When In3Se2S2 in C2/m is calculated with PET-OMat-S (machine-learned potential), the volume is 24.9 Å³/atom.
We ran r2SCAN+D3(BJ)-ATM on ordered In2.5Ga0.5S4 in I-4 and found that its volume is 23.0 Å³/atom.
In the lab, GaTe (C2/m) shows a volume of 29.94 Å³/atom (diffraction). We ran r2SCAN meta-GGA on NaCl-type gallium monotelluride and found that its volume is 25.1 Å³/atom.
We ran r2SCAN meta-GGA on CdY2O4 in Cmcm and found that its volume is 13.9 Å³/atom.
We ran HSE06 hybrid DFT on CoNi8 in I4/mmm and found that its volume is 11.2 Å³/atom.
When InB4P5 in R3m is calculated with HISS, the volume is 13.8 Å³/atom.
When ordered Mg0.6Zn0.4O in R-3m is calculated with PET-OMat-S (machine-learned potential), the volume is 9.9 Å³/atom.
In experiments on unstrained CdS (F-43m), the volume is 24.81 Å³/atom (diffraction). We ran r2SCAN meta-GGA on hawleyite (cadmium monosulfide) (uniaxially strained by +1.5% along [111]) and found that its volume is 25.6 Å³/atom.